When the (210) surface of Cu in Fm-3m (unreconstructed, vicinal to (110)) is calculated with DFT (PBEsol) (remark: not checked against measurements), the E_vac − E_F is 4.41 eV. As measured, it has a work function of 4.37 eV ((210) face).